Computed values

Within PBEsol+U+SOC, TiScNa$_2$O$_4$ (space group P2/m) is found to have a magnetic moment of 0.1 μB per atom.
Within r2SCAN meta-GGA, BiRh$_3$Mn$_2$ (space group P-3m1) is found to have a magnetic moment of 1.7 μB per atom.
Within r2SCAN meta-GGA, CoFeTiSi (space group F-43m) is found to have a magnetic moment of 0.2 μB per atom. Measurements on it find a saturation moment per atom of 0.3108 μB (magnetometry).
Mn$_6$LuSe$_8$ (space group Fm-3m) was studied in PBEsol+SOC (remark: not the ground state), where its magnetic moment equals 1.7 μB per atom.
FePd$_4$Mg$_5$ (space group P4/mmm) was studied in r²SCAN+SOC, where its magnetic moment equals 0.3 μB per atom.
YCo5 (space group P6/mmm) (+2% uniaxial strain along [11-20], other dimensions held) was studied in DFT (PBEsol), where its magnetic moment equals 1.2 μB per atom. As measured, unstrained YCo5 (CaCu5 type, P6/mmm) has a saturation moment per atom of 1.39 μB (4.2 K).
GaIrCa$_2$O$_6$ (space group C2/m) (+0.75% biaxial strain in the (010) plane) was studied in GAM, where its magnetic moment equals 0.2 μB per atom.
Within DFT (PBEsol), Pr$_2$O$_2$Se (space group P-3m1) is found to have a magnetic moment of 0.8 μB per atom.
Within DFT-LDA, NiCo (space group Pm-3m) is found to have a magnetic moment of 1.1 μB per atom. In experiments on NiCo (alloy, Fm-3m), the saturation moment per atom is 1.235 μB (magnetic induction).
Within revTPSS, RuIrO$_3$ (space group Pm-3m) (remark: doubtful) is found to have a magnetic moment of 0.3 μB per atom.
Within OFR2, U3O8 (space group P-62m) (started as Amm2) is found to have a magnetic moment of 0.2 μB per atom.
Within r2SCAN meta-GGA, BiNiPd$_6$ (space group P4/mmm) (+2% uniaxial strain along [001]) is found to have a magnetic moment of 0.3 μB per atom.
Within DFT (PBEsol), ZnAu$_2$Ti (space group P4/mmm) is found to have a magnetic moment of 0.2 μB per atom.
LaMn2Si2N (space group Cmmm) (+1% uniaxial strain along [100], other dimensions held) was studied in DFT (PBEsol), where its magnetic moment equals 0.0 μB per atom.
FeAlSn (space group I4mm) (on the lattice of FeAlGe) was studied in SCAN, where its magnetic moment equals 0.3 μB per atom.
LaRuCrSi2 (space group I-4m2) was studied in HSE12s, where its magnetic moment equals 0.5 μB per atom.
MnCuSn (space group I4mm) (at 8 GPa) was studied in r2SCAN meta-GGA, where its magnetic moment equals 1.2 μB per atom.
Within r2SCAN meta-GGA, NbCrSrBaO$_6$ (space group F-43m) (spins alternating (001) planes) is found to have a magnetic moment of 0.0 μB per atom.
Cr$_2$HgO$_4$ (space group I4$_1$/amd) (-3% biaxial strain in the (100) plane) was studied in HSE06 hybrid DFT, where its magnetic moment equals 0.0 μB per atom.
Within HSE06 hybrid DFT, GaCo$_6$Mn$_5$ (space group Cmmm) (remark: doubtful: the cell isn't fully relaxed) is found to have a magnetic moment of 2.4 μB per atom.
Within vdW-DF, Ru$_2$VTi$_3$Si$_4$ (space group Amm2) is found to have a magnetic moment of 0.1 μB per atom.
ZnIr$_2$Fe (space group P4/mmm) was studied in r²SCAN+SOC, where its magnetic moment equals 0.0 μB per atom.
Ni9ZnSb2 (space group P4/mmm) was studied in r2SCAN meta-GGA, where its magnetic moment equals 0.1 μB per atom.
Within PBEsol+SOC, MnAl (space group Pm-3m) is found to have a magnetic moment of 0.9 μB per atom.
CuFe$_2$Ba$_3$O$_8$ (space group Pmmm) was studied in r²SCAN-L, where its magnetic moment equals 0.6 μB per atom.
Within DFT-LDA, CeTeF (space group P4/nmm) is found to have a magnetic moment of 0.3 μB per atom.
Within DFT (PBEsol), Ru$_2$CeAs$_2$ (space group I4/mmm) (+2% biaxial strain in the (001) plane, other dimensions held) is found to have a magnetic moment of 0.1 μB per atom. Measurements on unstrained Ru2CeAs2 (I4/mmm) find a saturation moment per atom of 0.234 μB (powder, in a saturating field, along c, 2 K, high-field magnetisation along the easy axis).
Within HSE06 hybrid DFT, CoInI$_3$ (space group C2/m) is found to have a magnetic moment of 0.6 μB per atom.
Eu2O3 (space group P-3m1) (on the lattice of Lu2O3) was studied in r2SCAN meta-GGA, where its magnetic moment equals 2.4 μB per atom.
Within v2-sregTM, Mn2AgSnS4 (space group I-4) is found to have a magnetic moment of 0.0 μB per atom.
Within r2SCAN meta-GGA, MnLi$_2$Br$_5$ (space group Cm) is found to have a magnetic moment of 0.0 μB per atom.
Within r2SCAN meta-GGA, ordered MnAl$_{1.5}$Ga$_{1.5}$ (space group C222) (-2.4% biaxial strain in the (001) plane) is found to have a magnetic moment of 0.5 μB per atom.